First-principles data

DFT-PBE gives YTaO4 (P-4m2) (at 6 GPa) a lattice parameter along the a axis of 3.560 Å, a c lattice constant of 5.343 Å, a theoretical density of 8.186 g/cc, a mean nearest-neighbor separation of 2.099 Å, a shortest O–neighbor distance in the first coordination shell of 2.025 Å and a maximum distance from O to its first-shell neighbors of 2.559 Å. Experiment gives YTaO4 (phase not stated) at ambient pressure a density of 7.5 g/cm³ (Nb-activated phosphor).
DFT-PBE gives Mg<sub>3</sub>CdZn<sub>2</sub>Te<sub>6</sub> (Pm) a lattice parameter along the a axis of 7.845 Å, a cell parameter along the b axis of 4.536 Å, a c lattice constant of 11.16 Å, a theoretical density of 4.522 g/cc, a mean nearest-neighbor separation of 2.749 Å and a lattice angle β of the conventional cell of 90.03 deg.
DFT-PBEsol gives Cd<sub>4</sub>Hg<sub>4</sub>S<sub>7</sub>Se (Pm) (ε<sub>biax</sub> = +0.5% in the (001) plane) a lattice parameter along the a axis of 6.829 Å, a cell parameter along the b axis of 4.191 Å, a c lattice constant of 14.35 Å, a theoretical density of 6.291 g/cc, a mean nearest-neighbor separation of 2.543 Å and a shortest Hg–neighbor distance in the first coordination shell of 2.537 Å.
DFT-PBE predicts that salt of tartar (P6<sub>3</sub>/mmc) (-3% uniaxial deformation along [0001]) has a lattice parameter along the a axis of 5.826 Å, a c lattice constant of 6.921 Å, a theoretical density of 2.256 g/cc, a mean nearest-neighbor separation of 1.807 Å, a shortest K–neighbor distance in the first coordination shell of 2.689 Å and a maximum distance from K to its first-shell neighbors of 2.937 Å. Experimentally, unstrained K2CO3 (monoclinic, P21/c) has a density of 2.428 g/cm³. Experimentally, unstrained K2CO3 (α, P63/mmc) has a = 5.7, c = 7.31 Å (823 K).
DFT-PBE predicts that GeSi<sub>2</sub>N<sub>4</sub> (Cc) (ε<sub>biax</sub> = -3% in the (001) plane) has a lattice parameter along the a axis of 6.380 Å, a cell parameter along the b axis of 9.111 Å, a c lattice constant of 5.731 Å, a theoretical density of 4.426 g/cc, a mean nearest-neighbor separation of 1.739 Å and a shortest Ge–neighbor distance in the first coordination shell of 1.809 Å.
PBE+D3(BJ) gives WMoSe<sub>4</sub> (Pmmn) (ε<sub>biax</sub> = -0.5% in the (010) plane) a lattice parameter along the a axis of 3.264 Å, a cell parameter along the b axis of 12.78 Å, a c lattice constant of 5.654 Å, a theoretical density of 8.388 g/cc, a mean nearest-neighbor separation of 2.528 Å and a shortest Mo–neighbor distance in the first coordination shell of 2.526 Å.
PBE+U gives CsKV<sub>2</sub>F<sub>8</sub> (P4/nmm) a lattice parameter along the a axis of 7.867 Å and a c lattice constant of 6.362 Å.
DFT-PBE gives lutetium orthotantalate (P2/c) (-1.5% uniaxial deformation along [100]) (remark: doubtful: this method may have relaxed the cell to another structure than the given one) a lattice parameter along the a axis of 4.931 Å, a cell parameter along the b axis of 5.807 Å, a c lattice constant of 5.274 Å, a theoretical density of 9.246 g/cc, a mean nearest-neighbor separation of 1.981 Å and a shortest O–neighbor distance in the first coordination shell of 1.901 Å. In experiments on LuTaO4 (M'-type fergusonite, P2/a, P2/c), a = 5.237, b = 5.424, c = 5.058 Å (ceramic, P2/a setting, powder XRD, on the paper's own axes). In experiments on unstrained LuTaO4 (phase not stated), the density is 9.75 g/cm³.
DFT-PBE gives CuIn2Al3O8 (Cm) a lattice parameter along the a axis of 17.10 Å, a cell parameter along the b axis of 3.270 Å, a c lattice constant of 5.744 Å, a theoretical density of 5.216 g/cc, a mean nearest-neighbor separation of 1.903 Å and a lattice angle β of the conventional cell of 95.64 deg.
DFT-PBE predicts that La<sub>3</sub>YO<sub>6</sub> (R-3) (ε<sub>biax</sub> = -1% in the (0001) plane) has a lattice parameter along the a axis of 10.06 Å, a c lattice constant of 11.98 Å, a theoretical density of 5.703 g/cc, a mean nearest-neighbor separation of 2.318 Å, a shortest O–neighbor distance in the first coordination shell of 2.275 Å and a maximum distance from O to its first-shell neighbors of 2.539 Å.
DFT-PBE predicts that Cu2NiO3 (P42/mmc) (+1.2% uniaxial strain along [110]) has a lattice parameter along the a axis of 2.911 Å, a c lattice constant of 15.44 Å, a theoretical density of 5.937 g/cc, a mean nearest-neighbor separation of 1.930 Å, a shortest Ni–neighbor distance in the first coordination shell of 1.902 Å and a maximum distance from Ni to its first-shell neighbors of 1.902 Å.
DFT-PBE predicts that NaAuTe (P6<sub>3</sub>/mmc) (+1% uniaxial deformation along [0001]) has a lattice parameter along the a axis of 4.698 Å, a c lattice constant of 8.773 Å, a theoretical density of 6.883 g/cc, a mean nearest-neighbor separation of 2.971 Å, a shortest Au–neighbor distance in the first coordination shell of 2.712 Å and a maximum distance from Au to its first-shell neighbors of 2.712 Å. As measured, unstrained NaAuTe (P63/mmc) has a = 4.567, c = 8.483 Å (diffraction).
DFT-PBEsol gives SiCO<sub>4</sub> (C2) (7.5 GPa) a lattice parameter along the a axis of 8.218 Å, a cell parameter along the b axis of 4.832 Å, a c lattice constant of 6.668 Å, a theoretical density of 2.612 g/cc and a mean nearest-neighbor separation of 1.405 Å.
DFT-PBE gives GeSi<sub>3</sub> (P3m1) a lattice parameter along the a axis of 3.895 Å, a c lattice constant of 6.434 Å, a theoretical density of 3.082 g/cc and a mean nearest-neighbor separation of 2.385 Å.
DFT-PBEsol predicts that MgGeN2 (R3m) (+1.5% biaxial strain in the (0001) plane) has a lattice parameter along the a axis of 3.248 Å, a c lattice constant of 16.10 Å, a theoretical density of 4.230 g/cc, a mean nearest-neighbor separation of 1.888 Å, a shortest Mg–neighbor distance in the first coordination shell of 2.009 Å and a maximum distance from Mg to its first-shell neighbors of 2.143 Å. In experiments on unstrained MgGeN2 (Pna21), the density is 4.41 g/cm³ (X-ray density, X-ray powder diffraction).
DFT-PBEsol predicts that Ta<sub>2</sub>MoCo<sub>9</sub> (R3m) has a lattice parameter along the a axis of 5.066 Å, a c lattice constant of 18.40 Å, a theoretical density of 12.04 g/cc, a mean nearest-neighbor separation of 2.449 Å, a shortest Co–neighbor distance in the first coordination shell of 2.387 Å and a maximum distance from Co to its first-shell neighbors of 2.679 Å.
PBE+D3(BJ) predicts that MgAl<sub>2</sub>SnO<sub>6</sub> (P-3m1) (ε<sub>biax</sub> = -2% in the (0001) plane) has a lattice parameter along the a axis of 3.038 Å, a c lattice constant of 13.89 Å, a theoretical density of 4.381 g/cc, a mean nearest-neighbor separation of 1.877 Å, a shortest Mg–neighbor distance in the first coordination shell of 2.078 Å and a maximum distance from Mg to its first-shell neighbors of 2.078 Å.
rev-vdW-DF2 predicts that WMoSe<sub>2</sub>Te<sub>2</sub> (P-6m2) (ε<sub>biax</sub> = +1% in the (0001) plane) has a lattice parameter along the a axis of 3.446 Å, a c lattice constant of 13.55 Å, a theoretical density of 8.258 g/cc, a mean nearest-neighbor separation of 2.646 Å, a shortest Se–neighbor distance in the first coordination shell of 2.577 Å and a maximum distance from Se to its first-shell neighbors of 2.577 Å.
DFT-PBEsol gives YScSi2O7 (C2) (+2% biaxial strain in the (010) plane) a lattice parameter along the a axis of 6.814 Å, a cell parameter along the b axis of 8.481 Å, a c lattice constant of 4.775 Å, a theoretical density of 3.712 g/cc, a mean nearest-neighbor separation of 1.733 Å and a shortest Y–neighbor distance in the first coordination shell of 2.216 Å.
DFT-PBEsol predicts that SiO2 (P6322) has a lattice parameter along the a axis of 5.077 Å, a c lattice constant of 8.602 Å, a theoretical density of 2.078 g/cc, a mean nearest-neighbor separation of 1.614 Å and a shortest interatomic distance involving Si of 1.610 Å. Measurements on it find a = 5.01 Å (β-tridymite (intermediate)). Measurements on SiO2 (phase not stated) find a density of 2.65 g/cm³ (crystalline).
DFT-PBEsol predicts that W<sub>2</sub>MoS<sub>6</sub>O<sub>3</sub> (Cmmm) (1 GPa) has a lattice parameter along the a axis of 9.071 Å, a cell parameter along the b axis of 15.72 Å, a c lattice constant of 3.763 Å, a theoretical density of 4.358 g/cc, a mean nearest-neighbor separation of 2.108 Å and a shortest O–neighbor distance in the first coordination shell of 1.881 Å.
DFT-PBE gives InAl<sub>2</sub>PAs<sub>2</sub> (Imm2) (ε<sub>biax</sub> = -1.2% in the (010) plane) a lattice parameter along the a axis of 4.059 Å, a cell parameter along the b axis of 12.36 Å, a c lattice constant of 5.735 Å, a theoretical density of 4.036 g/cc, a mean nearest-neighbor separation of 2.435 Å and a shortest P–neighbor distance in the first coordination shell of 2.374 Å.
DFT-PBEsol gives InAlPAs (P3m1) (-0.5% biaxial strain in the (0001) plane) a lattice parameter along the a axis of 4.058 Å, a c lattice constant of 6.712 Å, a theoretical density of 4.296 g/cc, a mean nearest-neighbor separation of 2.431 Å, a shortest In–neighbor distance in the first coordination shell of 2.517 Å and a maximum distance from In to its first-shell neighbors of 2.631 Å.
r2SCAN+D3(BJ) predicts that ReSTe (R3m) (ε<sub>biax</sub> = +2% in the (0001) plane) has a lattice parameter along the a axis of 3.345 Å, a c lattice constant of 19.51 Å, a theoretical density of 9.117 g/cc, a mean nearest-neighbor separation of 2.496 Å, a shortest Re–neighbor distance in the first coordination shell of 2.369 Å and a maximum distance from Re to its first-shell neighbors of 2.369 Å.